F$_2$Sn (P4$_2$/mnm) was studied in PBE, where its computed minimum direct band gap equals 2.839 eV.
Within SevenNet-l3i5 (machine-learned potential), CuIn$_5$Se$_8$ (F$\bar{4}$3m) is found to have an arithmetic mean of the Voigt and Reuss shear moduli of 13.65 GPa, an E$_{Hill}$ of 37.70 GPa, a stiffness matrix element C11 of 60.10 GPa, a stiffness matrix element C12 of 48.89 GPa, a stiffness matrix element C44 of 24.41 GPa and a Voigt-Reuss-Hill Poisson ratio ν$_{VRH}$ of 0.381.
Within PBEsol, t-HfO$_2$ (under uniaxial strain of +2.4% in the [001] direction, other dimensions fixed) is found to have an average nearest-neighbor distance of 2.059 Å, a shortest Hf nearest-neighbour distance of 2.059 Å and a longest Hf–X distance (X = first-shell neighbor) of 2.059 Å.
Within PET-OMat-S (machine-learned potential), MnCoC2O6 (R-3) (remark: not the ground state) is found to have a stiffness matrix element C44 of 42.31 GPa.
Within PBE, Al$_2$As$_2$InP (I$\bar{4}$m2) (at p = 1 GPa) is found to have a computed energy band gap of 1.28 eV.
A freestanding sheet of Te$_8$VWZr$_2$ was studied in r²SCAN (remark: not the ground state; doubtful), where its magnetic moment per atom equals 0.19 μB per atom.
Within PBE+D3(BJ), Mo$_3$S$_8$W (Imm2) (+1.5% uniaxial strain parallel to [100]) is found to have a volume of 17.5 Å3/atom.
Br$_3$InNi (Pnma) was studied in PBEsol, where its magnetic moment per atom equals 0.39 μB per atom.
In experiments on AgKO (I4/mmm), the volume is 22.40 Å³/atom (diffraction). AgKO (I4/mmm) was studied in PET-OMAD-S+D3(BJ) (machine-learned potential), where its volume equals 20.4 Å3/atom.
A freestanding sheet of Hf$_2$S$_2$Se$_4$Zr was studied in LDA, where its VBM depth below vacuum equals 5.92 eV.
AlInSb$_2$ (P$\bar{4}$m2) (-0.5% uniaxial strain parallel to [100]) was studied in GW (G0W0@LDA), where its computed energy band gap equals 0.96 eV.
ClPZr (P3m1) ((0001) biaxial strain, ε = -0.8%) was studied in HSE06@PBE, where its computed energy band gap equals 2.46 eV.
ZrHf3O8 (Pm) (on the lattice of ZrTi3O8) was studied in PBE, where its electron band mass equals 0.61 m₀.
HfN$_3$Zr$_2$ (Immm) was studied in optB88-vdW, where its density of states N(E) averaged over approximately E$_F$ ± 0.2 eV equals 0.320 states/eV per atom.
Within PBE+D3(BJ), AlB$_2$P$_3$ (P$\bar{3}$m1) is found to have a volume of 15.1 Å3/atom.
WMoP3Sb (Cm) was studied in PET-MAD-S 1.6 (machine-learned potential), where its bulk modulus B equals 149 GPa.